Calculated properties

orthorhombic TlInCdGeTe<sub>4</sub> in I222, on the lattice of TlInCdGeSe4
functional: DFT (LDA)
electronic density of states near the Fermi level (within about 0.2 eV): 0.142 states/eV per atom

MnWN2 in P63/mmc
functional: HSE03
largest atomic spin magnetic moment: 4.076 μB

trigonal Sn<sub>3</sub>S<sub>2</sub>Se<sub>2</sub>Te<sub>2</sub> in P-3m1, P3m1 order with 17% unlike pairs
functional: rev-vdW-DF2
calculated E<sub>g</sub>: 0.00 eV

C26H26I2N2S3 in P-1
functional: PBEsol+D3(BJ)
calculated minimum direct energy gap: 0.965 eV

cubic Ti<sub>6</sub>RhPd in Pm-3
functional: MACE-MPA-0 (machine-learned potential)
Hill shear modulus: 34.67 GPa
isotropic Young's modulus in the Voigt–Reuss–Hill (VRH) scheme: 96.30 GPa
elastic constant C<sub>11</sub>: 178.8 GPa
elastic constant C<sub>12</sub>: 127.1 GPa
elastic constant C<sub>44</sub>: 42.19 GPa
VRH Poisson's ratio: 0.389

monoclinic Cu<sub>2</sub>In<sub>2</sub>Te<sub>3</sub>S in C2, +2.4% uniaxial strain along [001]
functional: TASK
calculated minimum direct energy gap: 0.805 eV

tetragonal TiFeN in P4/nmm, spins up-up-down-down
functional: rVV10
net spin moment: 0.00 μB/atom

InSiGe2C3N in Pm, on the lattice of GaSiGe2C3N
functional: TASK
average electron effective mass: 0.35 mₑ

rhombohedral Cd<sub>3</sub>Sn<sub>2</sub>S<sub>3</sub>Te<sub>2</sub> in R3m
functional: DFT-PBEsol
cell volume per atom: 24.1 Å³/atom

tetragonal BaScTe<sub>2</sub>F in P4/mmm
functional: WC
Hill shear modulus: 34.10 GPa
isotropic Young's modulus in the Voigt–Reuss–Hill (VRH) scheme: 85.13 GPa
elastic constant C<sub>11</sub>: 113.6 GPa
elastic constant C<sub>12</sub>: 31.63 GPa
elastic constant C<sub>13</sub>: 21.17 GPa
elastic constant C<sub>33</sub>: 132.3 GPa

monoclinic CrMn<sub>2</sub>Cl<sub>6</sub> in C2/m
functional: r²SCAN+rVV10
crystal density: 3.088 g/cm3
average nearest-neighbor distance ⟨d<sub>NN</sub>⟩: 2.482 Å
cell parameter a: 6.467 Å
lattice parameter b: 3.578 Å
unit-cell parameter c: 17.42 Å
cell angle beta (conventional cell): 92.13 degrees

Co2Ir2NiAg in Amm2
functional: BEEF-vdW
remark: doubtful: it includes the strain energy of another functional's geometry
formation energy: 0.29 eV/atom

monoclinic TaMn<sub>2</sub>S<sub>6</sub> in C2/m, spins ferromagnetic
functional: r²SCAN+D3(BJ)
cell parameter a: 12.99 Å
lattice parameter b: 3.347 Å
unit-cell parameter c: 8.058 Å
crystal density: 4.826 g/cm3
average nearest-neighbor distance ⟨d<sub>NN</sub>⟩: 2.344 Å
cell angle beta (conventional cell): 108.3 degrees

tetragonal Rb<sub>2</sub>VSeCl<sub>5</sub> in I4mm
functional: PET-MAD-S 1.6 (machine-learned potential)
remark: without LO-TO splitting
highest-frequency Γ mode without LO–TO splitting: 418 1/cm

Mg2ScWO6 in R3, R3 order with 12% unlike pairs
functional: SOGGA
calculated E<sub>g</sub>: 0.00 eV

trigonal Co<sub>2</sub>Ga<sub>3</sub> in P-3m1
functional: MS0
remark: doubtful: it includes the strain energy of another functional's geometry
formation energy: -0.26 eV/atom

trigonal Al<sub>6</sub>N<sub>4</sub>PAs in P3m1
functional: DFT-PBEsol
cell volume per atom: 13.5 Å³/atom

Sb2Se2S in R3m
functional: DFT-HSE06
calculated minimum direct energy gap: 0.536 eV
orientationally averaged effective hole mass (harmonic average): 0.275 mₑ
measured: Sb2Se2S (alloy, Pnma): band gap 1.25 eV (nanostructure, optical absorption)

monoclinic hafnium titanate in Pm
functional: HSEsol
average electron effective mass: 1.87 mₑ

Fe4CoPd2Ni in I4/mmm, -1.2% biaxial strain in the (001) plane
functional: DFT-r2SCAN
net spin moment: 1.88 μB/atom

tetragonal Ba<sub>4</sub>ZnO<sub>5</sub> in I4
functional: DFT-r2SCAN
calculated E<sub>g</sub>: 2.91 eV

rhombohedral NaBe<sub>4</sub>P<sub>3</sub> in R-3m
functional: SevenNet-l3i5 (machine-learned potential)
cell volume per atom: 14.5 Å³/atom

monoclinic Hf<sub>2</sub>NbTe<sub>6</sub> in C2/m
functional: rVV10
bulk modulus B<sub>0</sub>: 29 GPa

tetragonal IrPd<sub>2</sub> in I4/mmm, on the lattice of CoPd2
functional: rSCAN
electronic density of states near the Fermi level (within about 0.2 eV): 1.501 states/eV per atom
average v<sub>F</sub>: 3.701 10⁵ m/s